Computed values

Pb<sub>3</sub>SnS<sub>4</sub> (Amm2), -0.8% biaxial strain parallel to (001) | r2SCAN+rVV10 | longest Pb–X distance (X = first-shell neighbor): 2.966 Å | out-of-plane strain normal to (001): 0.346 %
Ca<sub>3</sub>Cd<sub>2</sub>Cu<sub>2</sub>As<sub>4</sub> (P-3m1), -2.25% (11-20) biaxial strain, out-of-plane dimension fixed | HISS | calculated E<sub>g</sub>^dir: 1.445 eV | strain energy: 10.43 meV per atom | average in-plane stress (tensile positive): -3.592 GPa
Co<sub>5</sub>Ga (Cmmm) | DFT-LDA | average DOS within approximately ±0.2 eV of the Fermi level: 1.418 states/eV per atom | degree of spin polarisation around E<sub>F</sub>: -55.37 % | largest single-site spin moment (m<sub>max</sub>): 1.303 μ_B
MgZrIrIn (F-43m), +3% uniaxial strain along [110] | HSE | calculated E<sub>g</sub>^dir: 1.805 eV
AuAg (P-6m2) | HSE12s | average DOS within approximately ±0.2 eV of the Fermi level: 0.203 states/eV per atom | mean carrier speed at the Fermi energy: 14.40 10⁵ m/s
B2 AuMg, +2.25% (001) biaxial strain, out-of-plane dimension fixed | SOGGA | lowest ω<sub>opt</sub>(Γ) (< 0 if imaginary): 192.5 cm⁻¹
Zr<sub>3</sub>Zn (Pm-3m) | WC (remark: doubtful) | mean carrier speed at the Fermi energy: 2.891 10⁵ m/s
In<sub>2</sub>AlNAs<sub>2</sub> (I-4m2) | MS1 | volume: 22 Å³ per atom
Li<sub>2</sub>TlPO<sub>4</sub> (I-42m) | r²SCAN | volume: 12 Å³ per atom
cubic perovskite BaCrO<sub>3</sub> (Pm-3m) | r²SCAN (remark: not the ground state) | net spin moment: 0.4 μB/atom
Sn<sub>2</sub>TaSe<sub>4</sub>Te<sub>2</sub> (C2/m), -1% biaxial strain parallel to (001) | HSE06+D3(BJ) | volume: 25 Å³ per atom
Au3Cu (Pm-3m), +1% biaxial strain in the (110) plane | mBEEF | volume: 16 Å³ per atom [experimental value: unstrained Au3Cu (Pm-3m): volume = 17.07 Å³/atom (diffraction)]